{"compound": "orthorhombic H2Li2OS", "space_group": "No. 31", "method": "HSE06", "cell volume per atom [Å³ per atom]": 11.1}
{"compound": "rhombohedral HfO3Sn", "space_group": "No. 167", "method": "PBEsol", "cell volume per atom [Å³ per atom]": 13.5}
{"compound": "W2IrPt", "space_group": "I4/mmm", "method": "r2SCAN", "cell volume per atom [Å³ per atom]": 15.0}
{"compound": "CrNi2", "space_group": "P63/mmc", "method": "LDA", "cell volume per atom [Å³ per atom]": 10.3}
{"compound": "orthorhombic Hf3InV2", "space_group": "No. 65", "method": "HSE06", "cell volume per atom [Å³ per atom]": 19.9}
{"compound": "TeSe3O", "space_group": "P1", "system": "-1% biaxial strain in the (010) plane", "method": "HSE06", "cell volume per atom [Å³ per atom]": 29.1}
{"compound": "Ir10NiPt", "space_group": "I4/mmm", "method": "HSE06", "cell volume per atom [Å³ per atom]": 13.8}
{"compound": "tetragonal MgNbSb", "space_group": "No. 129", "method": "PET-OMAD-S (machine-learned potential)", "cell volume per atom [Å³ per atom]": 20.9}
{"compound": "chalcopyrite AgAlSe2", "space_group": "I-42d", "method": "PET-OMAD-S (machine-learned potential)", "cell volume per atom [Å³ per atom]": 24.1, "experimental value": "volume 23.83 Å³/atom (diffraction)"}
{"compound": "Ti5HfN6", "space_group": "P-3m1", "method": "r2SCAN+SOC", "cell volume per atom [Å³ per atom]": 9.8}
{"compound": "tetragonal trisodium phosphate (Na3PO4)", "space_group": "No. 121", "method": "MACE-MPA-0 (machine-learned potential)", "cell volume per atom [Å³ per atom]": 14.0}
{"compound": "HfCoGa5", "space_group": "P4/mmm", "method": "WC", "cell volume per atom [Å³ per atom]": 15.7}
{"compound": "monoclinic AgAuIn2Zr8", "space_group": "No. 12", "method": "PBEsol", "cell volume per atom [Å³ per atom]": 20.8}
{"compound": "tetragonal CsH2NaPd", "space_group": "No. 107", "method": "LDA", "cell volume per atom [Å³ per atom]": 20.1}
{"compound": "orthorhombic CuNb4", "space_group": "No. 69", "method": "PET-OMAD-S (machine-learned potential)", "cell volume per atom [Å³ per atom]": 16.4}
{"compound": "LaCuO", "space_group": "P4/nmm", "method": "mBEEF", "cell volume per atom [Å³ per atom]": 20.0}
{"compound": "orthorhombic BaMg2O3", "space_group": "No. 71", "system": "under 8 GPa", "method": "r2SCAN+D3(BJ)", "cell volume per atom [Å³ per atom]": 12.3}
{"compound": "tetragonal AgCu3Y2", "space_group": "No. 99", "method": "PET-OMat-S (machine-learned potential)", "cell volume per atom [Å³ per atom]": 18.7}
{"compound": "tetragonal ILaO4Sb2", "space_group": "No. 123", "method": "B3LYP+SOC", "cell volume per atom [Å³ per atom]": 19.4}
{"compound": "Cu2InGaTe4", "space_group": "I-4", "system": "at 8 GPa", "method": "SevenNet-0+D3(BJ) (machine-learned potential)", "cell volume per atom [Å³ per atom]": 25.3}
{"compound": "Sr6ZrO8", "space_group": "Fm-3m", "system": "at 2 GPa", "method": "r2SCAN", "cell volume per atom [Å³ per atom]": 17.1}
{"compound": "orthorhombic AgAlCuPt", "space_group": "No. 47", "method": "optB88-vdW", "cell volume per atom [Å³ per atom]": 15.0}
{"compound": "RbNa2As", "space_group": "Fm-3m", "method": "r2SCAN", "cell volume per atom [Å³ per atom]": 26.2}
{"compound": "platinum (Pt)", "system": "+1% axial strain in the [001] direction", "method": "LDA", "cell volume per atom [Å³ per atom]": 14.7, "experimental value": "unstrained Pt (Fm-3m): volume 15.08 Å³/atom (diffraction)"}
{"compound": "zinc telluride (ZnTe)", "system": "-0.8% axial strain in the [111] direction", "method": "r2SCAN", "cell volume per atom [Å³ per atom]": 28.4, "experimental value": "unstrained ZnTe (F-43m): volume 28.22 Å³/atom (diffraction)"}
{"compound": "AlBF4", "space_group": "I-42m", "method": "PET-MAD-S 1.6 (machine-learned potential)", "cell volume per atom [Å³ per atom]": 14.3}
{"compound": "orthorhombic IrNb2Ru5", "space_group": "No. 38", "method": "BEEF-vdW", "cell volume per atom [Å³ per atom]": 15.0}
{"compound": "monoclinic Bi2PS3Sc6", "space_group": "No. 12", "method": "HSE06", "cell volume per atom [Å³ per atom]": 20.7}
{"compound": "K2PbS2O8", "space_group": "R-3m", "method": "r2SCAN", "cell volume per atom [Å³ per atom]": 14.0, "experimental value": "volume 13.72 Å³/atom (diffraction)"}
{"compound": "orthorhombic HfSr2Te4", "space_group": "No. 55", "method": "r2SCAN", "cell volume per atom [Å³ per atom]": 35.3}
{"compound": "orthorhombic GeMg2SiSr2", "space_group": "No. 26", "method": "r2SCAN", "cell volume per atom [Å³ per atom]": 25.6}
{"compound": "trigonal Al2LaMgPt2", "space_group": "No. 164", "method": "r2SCAN+rVV10", "cell volume per atom [Å³ per atom]": 19.6}